Computed values

crystal & symmetry & measured & method & remark & result \\
\hline
AgMoPO$_{4}$F$_{2}$ & P$\bar{1}$ & - & r2SCAN+rVV10 & - & largest atomic moment 1.05 μB; magnetisation 0.00 T; size of the spin polarisation at Fermi level 0.00 %; lead of parallel spins over the best other order -12 meV per magnetic atom \\
LaTmMn$_{2}$C$_{2}$ & P$\bar{4}$m2 & - & r2SCAN meta-GGA & 4f moments left out & largest atomic moment 2.85 μB; magnetisation 0.00 T; size of the spin polarisation at Fermi level 0.00 %; lead of parallel spins over the best other order -112 meV per magnetic atom \\
Y$_{8}$MnFe$_{4}$Sc$_{3}$O$_{24}$ & Cc & - & HSE06 hybrid DFT & - & largest atomic moment 4.02 μB; magnetisation 0.00 T; lead of parallel spins over the best other order -105 meV per magnetic atom \\
MgHf3Mo & P4/nmm & - & r2SCAN meta-GGA & - & largest atomic moment 0.11 μB; magnetisation 0.03 T; size of the spin polarisation at Fermi level 3 %; lead of parallel spins over the best other order 4 meV per magnetic atom \\
VAs2O4 & P42/mbc & - & r2SCAN+U & - & largest atomic moment 2.13 μB; magnetisation 0.00 T; lead of parallel spins over the best other order -227 meV per magnetic atom \\
CaNiPd4 & P-6m2 & - & r2SCAN meta-GGA & - & largest atomic moment 0.97 μB; magnetisation 0.00 T; size of the spin polarisation at Fermi level 0.00 %; lead of parallel spins over the best other order -20 meV per magnetic atom \\
GaMo3N5 & Cm & - & r2SCAN meta-GGA & the magnetic order is undecided & largest atomic moment 0.56 μB; magnetisation 0.02 T; size of the spin polarisation at Fermi level 24 %; lead of parallel spins over the best other order 0.0 meV per magnetic atom \\
PdAs$_{2}$O$_{6}$ & P$\bar{3}$1m & ordered moment = 1.92 μB (for Pd, 5 K, neutron powder diffraction) & r2SCAN meta-GGA & - & largest atomic moment 1.36 μB; magnetisation 0.00 T; lead of parallel spins over the best other order -49 meV per magnetic atom \\
Li2FeP4O12 & Pmna & - & HSE06 hybrid DFT & the magnetic order is undecided & largest atomic moment 3.46 μB; magnetisation 0.00 T; lead of parallel spins over the best other order 0.0 meV per magnetic atom \\
La$_{3}$NiO$_{4}$ & P3m1 & - & r2SCAN meta-GGA & the magnetic order is undecided & largest atomic moment 0.42 μB; magnetisation 0.01 T; size of the spin polarisation at Fermi level 19 %; lead of parallel spins over the best other order 0.0 meV per magnetic atom \\
Bi$_{3}$S$_{5}$ & R$\bar{3}$m & - & r2SCAN+rVV10 & the magnetic order is undecided & largest atomic moment 0.17 μB; magnetisation 0.03 T; size of the spin polarisation at Fermi level 44 %; lead of parallel spins over the best other order 0.0 meV per magnetic atom \\
Ni$_{8}$Sn & I4/mmm & - & DFT (PBEsol) & - & largest atomic moment 0.40 μB; magnetisation 0.29 T; size of the spin polarisation at Fermi level 60 %; lead of parallel spins over the best other order 6 meV per magnetic atom \\
Mn4BiAs2 & R-3m & - & r2SCAN meta-GGA & - & largest atomic moment 4.17 μB; magnetisation 0.00 T; size of the spin polarisation at Fermi level 0.00 %; lead of parallel spins over the best other order -237.3 meV per magnetic atom \\
TiV2N3 & Immm & - & r2SCAN meta-GGA & - & largest atomic moment 1.30 μB; magnetisation 0.00 T; size of the spin polarisation at Fermi level 0.00 %; lead of parallel spins over the best other order -185 meV per magnetic atom \\
CaCr$_{6}$Sn & Cmcm & - & r2SCAN meta-GGA & - & largest atomic moment 3.01 μB; magnetisation 0.00 T \\
trirutile Cr$_{2}$TeO$_{6}$ & - & ordered moment = 2.45 μB (for Cr, 4.2 K) & r2SCAN+U & - & largest atomic moment 2.40 μB; magnetisation 0.00 T; lead of parallel spins over the best other order -25 meV per magnetic atom \\